First-principles data

CoMn₃Ni₄ (P4/mmm) (uniaxial [110] strain of +2.4%, laterally clamped) was studied in BLYP (remark: not the ground state), where its magnetic moment equals 1.0 μB/atom.

Cs₂AgAuTe₂ (P-6m2) (uniaxial [0001] strain of +1%, laterally clamped) was studied in r²SCAN, where its lowest optical phonon at the zone centre (negative if imaginary) equals 29.83 cm⁻¹.

Within SevenNet-l3i5 (machine-learned potential), LiTiPdIn (F-43m) is found to have a volume of 16 Å³/atom.

Within PET-OMat-S (machine-learned potential), rutile GeO2 (P42/mnm) (-1% uniaxial strain along [001]) is found to have a volume of 10 Å³/atom. Experiment gives unstrained GeO2 (P42/mnm) a volume of 9.26 Å³/atom (diffraction).

Within HSE, Ca3N2 (P-3m1) is found to have a calculated smallest direct gap of 3.041 eV. As measured, Ca3N2 (α, anti-bixbyite, Ia-3) has a band gap of 1.55 eV.

Within GGA-PBEsol, Ti₄InC₂P (P-6m2) (remark: without LO-TO splitting) is found to have a highest zone-center phonon of 622 cm-1.

LiAg3O2 (Amm2) was studied in r²SCAN, where its highest zone-centre vibration of the computed cell equals 625.0 cm⁻¹.

Within GGA-PBEsol, Ga₂Al₃As₅ (Imm2) is found to have a bulk modulus of 71 GPa.

Within TM, Sc₂TiInO (P4/mmm) is found to have a volume of 17 Å³/atom.

HgSb2 (I4122) was studied in GGA-PBEsol (remark: without LO-TO splitting), where its highest zone-center phonon equals 165 cm-1.

Within GGA-PBEsol, CaPd2Sn (R-3m) (+4.5% uniaxial strain along [1-100], other dimensions held) is found to have a lowest optical phonon at the zone centre (negative if imaginary) of 71.59 cm⁻¹.

Within r²SCAN, zircon-type LuVO4 (I41/amd) (+2.4% uniaxial strain along [001]) is found to have a lowest optical phonon at the zone centre (negative if imaginary) of 100.3 cm⁻¹, a mean electronic relative permittivity of 4.149, a long-wavelength refractive index (mean over directions) of 2.037 and a birefringence (extraordinary less ordinary index) of 0.176.

CoAgSn₂ (P-3m1) was studied in r2SCAN+rVV10, where its resistivity times mean free path, ρλ (in the basal plane) equals 7.749 10⁻¹⁶ Ω m² and its resistivity times mean free path, ρλ (along c) equals 32.62 10⁻¹⁶ Ω m².

Within r²SCAN, Al₂O₃ (alumina) (Cmc2₁) (under biaxial strain of +2% in the (001) plane) (remark: without LO-TO splitting) is found to have a highest zone-center phonon of 1030 cm-1. As measured, unstrained Al2O3 (corundum, R-3c) has a highest zone-centre phonon of 751 cm⁻¹ (ceramic, Raman backscattering).

BaPdAs₂ (Cmcm) was studied in r²SCAN, where its density of states within about 0.2 eV of the Fermi level equals 0.343 states/eV per atom.

Within GGA-PBEsol, ScGaN₂ (R-3m) is found to have a lowest optical phonon at the zone centre (negative if imaginary) of 134.7 cm⁻¹, a mean lattice thermal conductivity at 300 K of 10.93 W/(m K), a lattice thermal conductivity across the c axis at 300 K of 11.74 W/(m K), a lattice thermal conductivity along the c axis at 300 K of 9.308 W/(m K) and a mean lattice thermal conductivity at 300 K with a single isotope of each element of 10.99 W/(m K).